With DFT (LDA), we obtain for the (111) facet of fcc aluminum (7.0 Å film) (remark: doubtful) a density of states within about 0.2 eV of the Fermi level of 0.350 states/eV per atom.

Calculations on Y2Ge2O7 in C2/m with DFT-PBEsol yield a mean electronic relative permittivity of 3.526 and a long-wavelength refractive index (mean over directions) of 1.878. Measurements on Y2Ge2O7 (P41212) find a refractive index of 1.84.

Calculations on CuLi₂S₂ in P-4m2 (under -1.5% of biaxial strain in the (001) plane (on the ordered crystal's own axes)) with DFT-PBE yield a lattice constant a of 3.753 Å and a lattice constant c of 5.981 Å.

With DFT-PBEsol, we obtain for the (100) facet of ruthenium dioxide (RuO₂) in P4₂/mnm (4.5 Å film) a density of states within about 0.2 eV of the Fermi level of 0.935 states/eV per atom.

Calculations on BaNb3O6 in R3m with DFT (r2SCAN) (remark: doubtful: this method may have relaxed the cell to another structure than the given one) yield a volume of 12.4 Å³/atom. When it is measured, the volume is 13.19 Å³/atom (diffraction).

Calculations on the (100) surface of InGa4 in P4/nbm (5.7 Å film) with DFT-PBE (remark: doubtful: it includes the strain energy of another functional's geometry) yield a surface energy of 0.44 J/m2.

Calculations on NiCo in R-3m with DFT-PBEsol yield a volume of 10.5 Å³/atom.

Calculations on rock-salt lead sulfide with hybrid DFT (HSE06) yield a calculated widest gap near the Fermi level of 0.730 eV and a calculated gap between filled and empty levels of 0.730 eV. Measurements on it find a band gap of 0.42 eV (NaCl type).

Calculations on the (11-20) facet of AlGaPSb in R3m (4.2 Å film) with DFT (r2SCAN) yield an ionization energy of 5.65 eV.

With DFT-PBEsol, we obtain for the neutral indium vacancy (V_In) (next to 6 As and 2 In) in GaIn₅As₆ in Amm2 (24-atom cell) a density of states within about 0.4 eV of the Fermi level of 0.339 states/eV per atom.

Calculations on a tin-for-indium substitution (Sn_In) (site 2 of 2) in ordered In₀.₂₅Ga₀.₇₅Se in P3m1 (1 in 6) with PET-OMat-S+D3(BJ) (machine-learned potential) yield a substitution energy of 0.64 eV.

Calculations on Sn₄Sr₂PbBaO₁₂ in P4/mmm with DFT-PBEsol yield a volume of 13.6 Å³/atom.

Calculations on SnSi4Ge3C2 in Imm2 with DFT-PBE yield a density of states within about 0.4 eV of the Fermi level of 0.157 states/eV per atom and an energy of mixing from SnSi4Ge5 and SnSi4C5 in the Imm2 structure of 269.2 meV/atom.

With DFT-PBE, we obtain for Sn₂RbKO₃ in R-3m a bulk modulus of 24 GPa.

With hybrid DFT (HSE06), we obtain for Si substituting for Bi in a sheet of Bi2Te3 (7.14% Si) a calculated widest gap near the Fermi level of 0.520 eV, a calculated gap between filled and empty levels of 0.473 eV, a net spin moment of the cell of 1 μB and a largest spin moment on one atom of 0.163 μB.

Calculations on Sb substituting for Se in In2SeS in P-6m2 (25% Sb) with hybrid DFT (HSE06) yield a calculated gap between filled and empty levels of 0.000 eV.

Calculations on the (110) facet of Ni₃Pt in C2/m (8.8 Å film) with MEAM (force field) yield a surface energy of 2.24 J/m2.

With DFT (r2SCAN), we obtain for the (11-20) facet of InGaY₂N₄ in R-3m (6.7 Å film) an electron affinity of 2.66 eV.

Calculations on GaInS₃ in R32 with DFT-PBE yield a lattice constant a of 6.451 Å, a lattice constant c of 17.30 Å, a density of 4.486 g/cm³, a mean distance to the nearest neighbour of 2.508 Å and a mean distance from Ga to its 6 nearest neighbours of 2.513 Å.

With DFT-PBEsol, we obtain for a nitrogen-for-oxygen substitution (N_O) in copper indium oxide (CuInO₂) in P6₃/mmc (25% N) a largest spin moment on one atom of 0.408 μB.

Calculations on a two-dimensional crystal of 2H-tin disulfide in P-3m1 (1 layer) with hybrid DFT (HSE06) yield a calculated smallest direct gap of 2.703 eV. In the lab, bulk SnS2 (CdI2 type (C6), P-3m1) shows a smallest direct gap of 2.88 eV (direct transition, optical absorption).

With DFT-PBE, we obtain for rhombohedral LaGaO₃ a mean electron mass of 0.47 m_e.

Calculations on a sheet of MoSSe in Imm2 (1 layer) with optB88-vdW yield an ionization energy of 5.80 eV.

With rev-vdW-DF2, we obtain for Br substituting for Te (site 1 of 3) in TiMoSeTe3 in P3m1 (1 in 12) a lattice constant a of 3.528 Å, a lattice constant c of 13.74 Å, a mean distance from the doped site to its 3 nearest neighbours of 2.636 Å and a change in volume per atom of -0.213 %.

With DFT-PBEsol, we obtain for the (110) surface of MgCuSn in F-43m (4.4 Å film) (remark: doubtful) a density of states within about 0.2 eV of the Fermi level of 0.524 states/eV per atom.

Calculations on Ga₃InSb₂As₂ in Amm2 with DFT-PBE yield a highest zone-centre vibration of the computed cell of 219.1 cm⁻¹ and an energy of mixing from InGa3Sb4 and InGa3As4 in the Amm2 structure of 26.29 meV/atom.

Calculations on CaTiSiO5 in C2/c with DFT (r2SCAN) yield a calculated widest gap near the Fermi level of 3.531 eV and a calculated gap between filled and empty levels of 3.531 eV.

With DFT-PBE, we obtain for the (100) facet of ZnCu₂ in I4/mmm (6.6 Å film) a calculated band gap of 0.00 eV.

Calculations on CdZn3S2Te2 in Cmm2 with PET-OMAD-S (machine-learned potential) yield a bulk modulus of 57 GPa.

Calculations on the neutral bismuth vacancy (V_Bi) in PdBi₂ in I4/mmm (27-atom cell) with r2SCAN+D3(BJ) yield a density of states within about 0.4 eV of the Fermi level of 0.354 states/eV per atom.

With vdW-DF-cx, we obtain for a sheet of rhombohedral CrCl3 in R-3 (2 layers) a net moment of 0.75 μB/atom.

Calculations on Au₃NaK₂Sb₂ in R-3m with PET-MAD-S 1.6 (machine-learned potential) yield an elastic constant C11 of 36.91 GPa, an elastic constant C12 of 13.80 GPa, an elastic constant C13 of 16.48 GPa, an elastic constant C33 of 49.54 GPa, an elastic constant C44 of 5.79 GPa and a highest zone-centre vibration of the computed cell of 189.8 cm⁻¹.